LDA predicts that a neutral S-on-Cu antisite defect in MgCuSnS₄ (Imma, No. 74) (vs. pure elements, 28 atoms/cell) (remark: doubtful: it includes the strain energy of another functional's geometry) has a formation energy E_f of 1.30 eV.

optB88-vdW predicts that Zr₂VCo₂Cu (C2/m, No. 12) has a N(E) within ~0.4 eV of EF of 1.126 states/eV per atom and a formation energy referenced to the R3̄m phases of Zr₂VCo₃ and Zr₂VCu₃ of 23.41 meV per atom.

r²SCAN+D3(BJ)-ATM predicts that a CdHg₃Te₄(112̄0) slab (R3m, No. 160) (thickness t = 4.6 Å) has an electron affinity (EA) of 3.58 eV.

HSE predicts that a neutral interstitial O atom in Pt₃Ni₅GeSi₃ (Pm, No. 6) (vs. pure elements, 24 atoms/cell) (remark: doubtful: it includes the strain energy of another functional's geometry) has a formation energy E_f of 1.38 eV.

HSE predicts that a LiMgCl₂Br(001) slab (P2₁/m, No. 11) (thickness t = 9.0 Å) has an avg. NN distance rNN of 2.459 angstrom and a distance between the top and bottom atomic planes of the slab of 8.970 angstrom.

r²SCAN+D3(BJ) gives As substituting for S in In₂S₃ (R3̄c, No. 167) (1/18 substitution) a substitution energy E_sub of 2.44 eV.

In the lab, ZrO2 (P21/c) shows a smallest direct gap of 5.3 eV (monoclinic, electron energy loss spectroscopy). HSE gives monoclinic ZrO₂ (P2₁/c, No. 14) a calculated minimum direct band gap of 5.340 eV.

r²SCAN predicts that Fr3YLu2S6 (C2/m) has a K0 of 46 GPa.